## rock-salt AlN
G₀W₀@r²SCAN results
G0W0-corrected r2SCAN minimum direct band gap: 8.00 eV
smallest vertical gap minus band gap by single-shot GW on r2SCAN orbitals: 1.11 eV
lab value: AlN (F-43m): smallest direct gap = 5.93 eV (film, spectroscopic ellipsometry)

## Li5NO (space group R-3m, No. 166), start: r²SCAN
G₀W₀@r²SCAN results
G0W0-corrected r2SCAN minimum direct band gap: 4.71 eV
smallest vertical gap minus band gap by single-shot GW on r2SCAN orbitals: 0.65 eV

## KNaSO4 (space group P3m1)
G₀W₀@r²SCAN results
G0W0-corrected r2SCAN minimum direct band gap: 9.13 eV
smallest vertical gap minus band gap by single-shot GW on r2SCAN orbitals: 0.04 eV

## Cs2Zn2BeSe4 (space group C222)
G₀W₀@r²SCAN results
G0W0-corrected r2SCAN minimum direct band gap: 3.94 eV
smallest vertical gap minus band gap by single-shot GW on r2SCAN orbitals: 0.20 eV

## CaH3N (space group Pnma, No. 62)
G₀W₀@r²SCAN results
G0W0-corrected r2SCAN minimum direct band gap: 6.46 eV
smallest vertical gap minus band gap by single-shot GW on r2SCAN orbitals: 0.13 eV

## RbK3S2 (space group P4mm)
G₀W₀@r²SCAN results
G0W0-corrected r2SCAN minimum direct band gap: 4.12 eV
smallest vertical gap minus band gap by single-shot GW on r2SCAN orbitals: 0.00 eV

## low-temperature H4Mg2Ni
G₀W₀@r²SCAN results
G0W0-corrected r2SCAN minimum direct band gap: 2.61 eV
smallest vertical gap minus band gap by single-shot GW on r2SCAN orbitals: 0.11 eV
lab value: band gap = 1.68 eV (low-temperature monoclinic, powder, resistivity and reflection)

## AsBaK (space group P63/mmc, No. 194), start: r²SCAN
G₀W₀@r²SCAN results
G0W0-corrected r2SCAN minimum direct band gap: 1.53 eV
smallest vertical gap minus band gap by single-shot GW on r2SCAN orbitals: 0.12 eV

## LuTiTaO6 (space group Pna21), start: r²SCAN
G₀W₀@r²SCAN results
G0W0-corrected r2SCAN minimum direct band gap: 5.72 eV
smallest vertical gap minus band gap by single-shot GW on r2SCAN orbitals: 0.02 eV

## AuLaO (space group P4/nmm, No. 129), start: r²SCAN
G₀W₀@r²SCAN results
G0W0-corrected r2SCAN minimum direct band gap: 1.19 eV
smallest vertical gap minus band gap by single-shot GW on r2SCAN orbitals: 0.60 eV

## Sr2LuNbO6 (space group I4/m)
G₀W₀@r²SCAN results
G0W0-corrected r2SCAN minimum direct band gap: 5.23 eV
smallest vertical gap minus band gap by single-shot GW on r2SCAN orbitals: 0.00 eV

## vaterite BLuO3 (space group C2/c, No. 15), start: r²SCAN
G₀W₀@r²SCAN results
G0W0-corrected r2SCAN minimum direct band gap: 8.34 eV
smallest vertical gap minus band gap by single-shot GW on r2SCAN orbitals: 0.10 eV